Simulation summary

PBE+D3(BJ) gives Ba3CdF8 (Pm-3m) a theoretical bandgap of 4.6 eV. GFN1-xTB (tight binding) gives 4H-GeC (P63mc) an electron effective mass m* of 0.35 m_e. PBEsol predicts that HfTi2Ni2Si3 (Pm) (+2% biaxial strain in the (001) plane) has an atomic volume of 14 A^3/atom. LDA gives monoclinic MgSe$_{2}$O$_{5}$ (C2/c) an orientationally averaged effective hole mass (harmonic average) of 1.922 m_e. LDA gives tetragonal CaHfNi$_{2}$C$_{2}$ (P$\bar{4}$m2) (-2% biaxial strain in the (001) plane) (remark: doubtful) an energy difference ΔE with respect to the unstrained lattice of 15.21 meV per atom. LAK predicts that hexagonal NbTi$_{3}$O$_{8}$ (P6$_{3}$mc) (remark: doubtful: it includes the strain energy of another functional's geometry) has a ΔE relative to C2/m of 106.4 meV per atom. PBE predicts that monoclinic La$_{4}$Y$_{2}$O$_{9}$ (C2/m) (+3% biaxial strain in the (001) plane) has a lattice parameter a of 14.31 Å, a b lattice parameter of 3.978 Å, a c-axis length of 8.735 Å, a density ρ of 6.059 g/cc, an average nearest-neighbor distance of 2.314 Å and a shortest center-to-vertex distance in the La coordination polyhedron of 2.350 Å. PBE gives tetragonal BaAl$_{2}$ZrO$_{6}$ (P4/mmm) a density ρ of 5.824 g/cc, an average nearest-neighbor distance of 2.018 Å, a lattice parameter a of 3.783 Å, a c-axis length of 7.543 Å and an average distance from the Zr site to its 12 nearest neighbors of 2.542 Å. SCAN gives tetragonal PbFBr (P4/nmm) (on the lattice of PbFCl) a theoretical bandgap of 2.9 eV. rev-vdW-DF2 predicts that hexagonal WSSe (P$\bar{6}$m2) has an arithmetic mean of the Voigt and Reuss shear moduli of 39.24 GPa, a VRH-averaged elastic modulus E of 95.20 GPa, an elastic stiffness constant C$_{11}$ of 218.3 GPa, an elastic stiffness constant C$_{12}$ of 46.09 GPa and an elastic stiffness constant C$_{13}$ of 11.27 GPa. LDA predicts that wurtzite CdSe (P6$_{3}$mc) (-0.5% uniaxial strain along [0001]) has an energy difference ΔE with respect to the unstrained lattice of 0.161 meV per atom and a uniaxial stress σ (positive in tension) of -0.331 GPa. r²SCAN gives Au3Cu (Pm-3m) (+1% uniaxial strain along [001]) a mean Fermi velocity ⟨v$_{F}$⟩ of 8.983 10⁵ m/s, an energy difference ΔE with respect to the unstrained lattice of 0.294 meV per atom and a uniaxial stress σ (positive in tension) of 0.647 GPa. LDA gives rhombohedral NaBiZr$_{2}$O$_{6}$ (R3) a theoretical lowest direct band-gap energy E$_{dir}$ of 3.255 eV. Experiment gives CdTe (F-43m) a band gap of 1.4 eV (zincblende). PBE0@PBE predicts that zinc-blende CdTe (F-43m) has a theoretical lowest direct band-gap energy E$_{dir}$ of 2.013 eV. LDA gives CoNi3 (R-3m) (remark: doubtful: it includes the strain energy of another functional's geometry) a formation energy of 0.0 eV/atom. r²SCAN gives tetragonal Sc$_{2}$AsPO$_{8}$ (I$\bar{4}$m2) (+0.75% biaxial strain in the (001) plane) an orientationally averaged effective hole mass (harmonic average) of 3.236 m_e, an energy difference ΔE with respect to the unstrained lattice of 0.769 meV per atom and a direction-averaged in-plane stress σ$_{ip}$ (positive for tension) of 1.891 GPa. PBEsol gives cubic spinel ZnIn$_{2}$O$_{4}$ a lattice parameter a of 8.922 Å, a density ρ of 6.715 g/cc and an average nearest-neighbor distance of 2.065 Å. Experimentally, ScN (Fm-3m) has a band gap of 0.9 eV. PBE0 predicts that zinc-blende ScN (F$\bar{4}$3m) has a theoretical bandgap of 4.4 eV. PBE gives KSrCO3F (P-6m2) an electron effective mass m* of 0.61 m_e. When CdP2 (P43212) is measured, the band gap is 2.02 eV (single crystal, 293 K). HSE06@PBE gives tetragonal CdP$_{2}$ (I4$_{1}$22) a theoretical lowest direct band-gap energy E$_{dir}$ of 2.128 eV. PBE+D3(BJ) predicts that MoAsI (Pnma) has a lattice parameter a of 6.318 Å, a b lattice parameter of 3.420 Å, a c-axis length of 12.36 Å, a density ρ of 7.407 g/cc, an average nearest-neighbor distance of 2.623 Å and a shortest center-to-vertex distance in the Mo coordination polyhedron of 2.577 Å. MACE-MPA-0 (machine-learned potential) predicts that trigonal Al$_{3}$PAs$_{2}$ (P3m1) (-1% uniaxial strain along [11-20]) has an energy difference ΔE with respect to the unstrained lattice of 0.721 meV per atom and a uniaxial stress σ (positive in tension) of -1.029 GPa. Experimentally, unstrained PbTiO3 (tetragonal perovskite, P4mm) has a highest zone-centre phonon of 626.8 cm⁻¹ (ceramic, 300 K, unpolarised Raman). PBEsol predicts that macedonite (PbTiO$_{3}$) (-1.5% biaxial strain in the (110) plane) (remark: without LO-TO splitting) has a highest phonon wavenumber at q = 0 (without LO–TO splitting) of 633 1/cm. SevenNet-l3i5 (machine-learned potential) gives rhombohedral In$_{5}$Sn (R32) (+1% biaxial strain in the (0001) plane) (remark: doubtful: it relaxed to a cell whose proportions differ from the given one's by over 8%) an energy difference ΔE with respect to the unstrained lattice of 0.466 meV per atom and a direction-averaged in-plane stress σ$_{ip}$ (positive for tension) of 0.241 GPa.